Computed values

Crystal  Space group  System  Theory  Remark  Result  expt.
SiGeO4  I-4  -  QSGW  -  calculated energy band gap 9.77 eV  -
KBe2F5  C2  uniaxial [001] strain of -0.5%  r²SCAN  -  E_strain 0.116 meV/atom; uniaxial stress (tension positive) -0.131 GPa  -
HfTi2SnS8  P3m1  external pressure of 3 GPa  SCAN+rVV10  -  hole effective mass m_h* harmonically averaged over directions 0.771 m_0  -
GdRu2Si2  I4/mmm  -  HSE06  -  D(E) averaged from about 0.2 eV below to about 0.2 eV above E_F 0.369 states/eV per atom; spin polarization near the Fermi level -9.97 %; highest spin magnetic moment among all atomic sites 7.102 Bohr magnetons  ordered moment = 6.98 μB (for Gd, at 5 K, by neutron diffraction, on a powder)
TiSnTaSe6  P3m1  -  rVV10  -  bulk modulus B 39 GPa  -
Ni3CoInBi  P-6m2  -  HSE06  -  volume per atom 14.0 Å^3/atom  -
ZrNbZn6  Amm2  -  SOGGA  doubtful: it includes the strain energy of another functional's geometry  ΔH_f -0.21 eV atom⁻¹  -
PdPtB  Pmn2_1  -  HISS  -  D(E) averaged from about 0.4 eV below to about 0.4 eV above E_F 0.184 states/eV per atom  -
WHf3S4Se4  Cm  Cm-ordered, unlike-pair fraction 33%  r²SCAN  -  calculated energy band gap 0.00 eV  -
Fe2Ni3Ge  P-3m1  -  r²SCAN  doubtful: the cells may differ in a second way, such as a distortion that only some of them made, so their differences needn't come from the stated change  D(E) averaged from about 0.4 eV below to about 0.4 eV above E_F 0.623 states/eV per atom; spin polarization near the Fermi level -42.02 %; highest spin magnetic moment among all atomic sites 3.019 Bohr magnetons  -
Ba2Ni2Al  Immm  -  PBEsol  -  ΔH_f -0.11 eV atom⁻¹  -
SnS2  R-3m  +1.2% uniaxial strain along [1-100]  rev-vdW-DF2  -  volume per atom 23.6 Å^3/atom  -
VPt3Se6Te2  P3m1  uniaxial [11-20] strain of -1%  PBEsol+DMFT  -  max. long-lived d moment (PM state) 2.072 Bohr magnetons; largest instantaneous d-shell moment m_inst 2.497 Bohr magnetons  -
Ca3In  Cmcm  -  MACE-MPA-0 (machine-learned potential)  -  bulk modulus B 24 GPa  -
BaSr2RhO5  Immm  -  PET-MAD-S 1.6 (machine-learned potential)  -  volume per atom 15.1 Å^3/atom  -
Nb4Au  Fmmm  -  MACE-MPA-0 (machine-learned potential)  -  volume per atom 18.1 Å^3/atom  -
Y8C2BiAs3  Amm2  constrained to the Y8C2BiSb3 lattice  HSE06  -  D(E) averaged from about 0.4 eV below to about 0.4 eV above E_F 0.653 states/eV per atom  -
zinc-blende MgSe  F-43m  (001) in-plane biaxial strain of -3%  DSH  -  calculated energy band gap 4.51 eV  unstrained MgSe (zinc blende, F-43m): band gap = 4.05 eV (300 K)
MoS2  P4_2/mnm  -  HLE17  -  D(E) averaged from about 0.2 eV below to about 0.2 eV above E_F 0.723 states/eV per atom  -
Li2MgBr4  Cmmm  -  HSE06+BSE  -  index of refraction n at a wavelength of 589 nm accounting for electron-hole attraction 2.027  -
SnZrO3  Amm2  (010) in-plane biaxial strain of +0.5%  HSE06+BSE  -  index of refraction n at a wavelength of 589 nm accounting for electron-hole attraction 2.603  -
Hf6C2B  P-31m  P-31m-ordered, unlike-pair fraction 33%  r²SCAN  -  ΔH_f -0.63 eV atom⁻¹  -
ZrMo3S8  Imm2  +2% biaxial strain in the (010) plane  r2SCAN+D3(BJ)  -  volume per atom 19.4 Å^3/atom  -
CaCdPH  R-3m  -  MS-B86bl  doubtful: it includes the strain energy of another functional's geometry  ΔH_f -0.55 eV atom⁻¹  -
Cu2SiS2Te  Imm2  -  r²SCAN  -  average electron effective mass 0.29 m_0  -
V5Te2  I4/mmm  -  r2SCAN+D3(BJ)  -  density ρ 7.060 g/cm^3; mean nearest-neighbor separation 2.653 Å; lattice parameter a 3.190 Å; unit-cell edge length c 23.57 Å; first-shell ⟨d⟩ at the V site 2.823 Å  -
AgBC4P4  P-43m  -  r²SCAN  -  average electron effective mass 1.80 m_0  -
Ag5Cu3  I4mm  -1% uniaxial strain along [100]  r²SCAN  -  volume per atom 15.1 Å^3/atom  -
ScBr2I  C2/m  (001) in-plane biaxial strain of +2.4%  r²SCAN  doubtful  average electron effective mass 1.86 m_0  -
ZrTaV4  Cm  -  r2SCAN+SOC  -  D(E) averaged from about 0.4 eV below to about 0.4 eV above E_F 1.480 states/eV per atom  -
SO2  Aea2  +1% uniaxial strain along [010]  HSE06+D3  -  calculated energy band gap 4.55 eV  -
TiW2Mn  P4/nmm  (001) in-plane biaxial strain of -1.2%  r²SCAN  -  volume per atom 14.4 Å^3/atom  -